Simulation summary

compound & space group & case & functional & remark & result & experiment \\
\hline
monoclinic PtSiS3 & C2/m & - & r2SCANh & - & calculated electronic band gap 2.52 eV & - \\
trigonal SrMgAg2In2 & P-3m1 & - & optB86b-vdW & - & atomic volume 24.4 Å³ per atom & - \\
plattnerite (lead dioxide) & - & (110) biaxial strain, ε = +0.5% & HSE06 & - & atomic volume 14.0 Å³ per atom & unstrained PbO2 (P42/mnm): volume = 13.87 Å³/atom (diffraction) \\
trigonal CdZnTe2 & P3m1 & - & vdW-DF-C09 & - & atomic volume 31.8 Å³ per atom & - \\
FePd2Cu & P4/mmm & -0.75% uniaxial strain along [001] & MACE-MPA-0 (machine-learned potential) & - & atomic volume 13.9 Å³ per atom & - \\
CrB-type calcium monosilicide & - & [100] axis strained uniaxially by -2% & SevenNet-0 (machine-learned potential) & without LO-TO splitting & maximum zone-center phonon frequency (no LO-TO splitting) 291 cm-1 & CaSi (Cmcm): highest zone-centre phonon = 355.9 cm⁻¹ (film, micro-Raman at room temperature) \\
monoclinic WTi3Si3Ge & Pm & - & PBEsol & - & Debye temperature ΘD from the average sound velocity 422.1 K & - \\
tetragonal Sc4In2C & I4/mmm & - & PBEsol & doubtful: the cell is unstable against strain in DFT & elastic stiffness c11 155.0 GPa; elastic stiffness c12 25.63 GPa; elastic stiffness c13 46.52 GPa; elastic stiffness c33 115.4 GPa; elastic stiffness c44 -30.76 GPa & - \\
GaAlB2Sb4 & Pmm2 & +3% biaxial strain in the (001) plane & PBE0+SOC & - & calculated electronic band gap 0.91 eV & - \\
rhombohedral AlB & R-3m & - & TPSS & - & DOS within ~0.2 eV of EF 0.193 states/eV per atom; mean Fermi velocity ⟨vF⟩ 13.04 10⁵ m/s & - \\
tetragonal Ti2MoGa & P4/mmm & - & PBEsol & - & Debye temperature ΘD from the average sound velocity 397.6 K & - \\
hexagonal magnesium cyanamide (MgCN2) & P63/mmc & at p = 3 GPa & HSE06 & - & calculated lowest direct band-gap energy E_dir 5.360 eV & - \\